We ran MACE-MPA-0 (machine-learned potential) on Mo₂CAs (Pmm2) (remark: doubtful: it relaxed to a cell whose proportions differ from the given one's by over 8%) and found that its bulk modulus is 218 GPa.

We ran r²SCAN on Ta₄Sb₂AsP (P3̄m1) (in the Hf₄Sb₂AsP lattice) and found that its bulk modulus is 94 GPa.

When Zn3Hg5Se4Te4 (P3m1) (Cm order with 50% unlike pairs) is calculated with Stillinger-Weber (force field), the bulk modulus is 53 GPa.

We ran r²SCAN on Cs₂Na₂Mg₄Sb₃As (I4mm) and found that its bulk modulus is 18 GPa.

When RuNi₃Al₄ (P4/mmm) is calculated with r²SCAN, the bulk modulus is 188 GPa.

When Ru₅InAl₄ (P4/mmm) is calculated with PET-OMAD-S (machine-learned potential), the bulk modulus is 198 GPa.

We ran MACE-MPA-0 (machine-learned potential) on IrCo₅Ni₄ (P3m1) and found that its bulk modulus is 214 GPa.

When Ga₆AlN₃As₄ (Imm2) is calculated with PET-MAD-S 1.6 (machine-learned potential), the bulk modulus is 103 GPa.

We ran MACE-MPA-0 (machine-learned potential) on Cd₂SnS₃ (P3̄m1) and found that its bulk modulus is 67 GPa.

We ran PET-OMat-S (machine-learned potential) on Pd₂Co₁₃ (P1̄) and found that its bulk modulus is 178 GPa.

We ran MACE-MPA-0 (machine-learned potential) on Ba4TaNbO9 (P3c1) and found that its bulk modulus is 66 GPa.

When MoNi₂Ga (P4/mmm) is calculated with MACE-MPA-0 (machine-learned potential), the bulk modulus is 210 GPa.

When Li2ZrBr6 (P-31m) is calculated with rev-vdW-DF2, the bulk modulus is 16 GPa.

We ran PBEsol on BaRuO₃ (P2₁/m) (in the SrRuO₃ lattice) and found that its bulk modulus is 197 GPa.

When HfCo₇ (P6̄m2) is calculated with PBEsol, the bulk modulus is 212 GPa.

We ran PET-OMat-S (machine-learned potential) on Y3PdZn2 (P4/mmm) and found that its bulk modulus is 67 GPa.

When Mg₂Pb₂P₃As (C2) is calculated with r²SCAN, the bulk modulus is 52 GPa.

In the lab, Ni3Al (Pm-3m) shows a bulk modulus of 165 GPa (powder, energy-dispersive XRD in diamond anvil cell). When D022 Ni₃Al is calculated with HISS (remark: doubtful: it relaxed to a cell whose proportions differ from the given one's by over 8%), the bulk modulus is 202 GPa.

When La₃Rh₂ZnGa₂ (Imm2) is calculated with PET-OMat-S (machine-learned potential), the bulk modulus is 53 GPa.

When Sc2CuAl3 (P3m1) is calculated with PET-OMAD-S (machine-learned potential), the bulk modulus is 81 GPa.

We ran PBEsol on BaCaPb (P4/nmm) and found that its bulk modulus is 27 GPa.

We ran SevenNet-l3i5 (machine-learned potential) on Co₄Pd₃ (R3̄m) and found that its bulk modulus is 153 GPa.

When KIrSe₂ (R3̄m) is calculated with HSE06, the bulk modulus is 63 GPa.

We ran PET-OMat-S (machine-learned potential) on TiFe2Si (Fm-3m) (on the lattice of TiFe2Ge) and found that its bulk modulus is 179 GPa.